DFT results

* sillimanite (Al$_2$SiO$_5$): HSEsol computed widest gap in the density of states around E$_F$ 7.090 eV, computed E$_{LUMO}$ − E$_{HOMO}$ 7.090 eV; vs lab value: band gap 9.1 eV (single crystal, XPS valence edge plus core-level electron energy loss onset)
* tetragonal BeCN$_2$ in I$\bar{4}$2d: HSE06 computed widest gap in the density of states around E$_F$ 5.829 eV, computed E$_{LUMO}$ − E$_{HOMO}$ 5.829 eV
* monoclinic Mg$_2$Zn$_5$O$_7$ in Cm: r²SCAN computed widest gap in the density of states around E$_F$ 1.818 eV, computed E$_{LUMO}$ − E$_{HOMO}$ 1.818 eV
* orthorhombic In$_2$Ga$_3$Al$_2$Sb$_7$ in Imm2: HSE06 computed widest gap in the density of states around E$_F$ 0.801 eV, computed E$_{LUMO}$ − E$_{HOMO}$ 0.801 eV